Computed values

platinum germanide PtGe (space group #129)
functional: DFT (PBEsol)
formation energy: -0.43 eV per atom
observed: PtGe (Pnma): formation enthalpy = -91 kJ/mol, or -0.47 eV per atom (by direct synthesis calorimetry)

cesium indium bromide CsIn4Br5 (space group #87)
functional: LAK
remark: doubtful: it includes the strain energy of another functional's geometry
formation energy: -1.25 eV per atom

barium sulfide BaS (space group #194)
functional: DFT (PBEsol)
formation energy: -2.10 eV per atom
observed: BaS (Fm-3m): formation enthalpy = -464 kJ/mol (298 K)

Au2CdPbS2Se2 (space group #42)
functional: AM05
formation energy: -0.07 eV per atom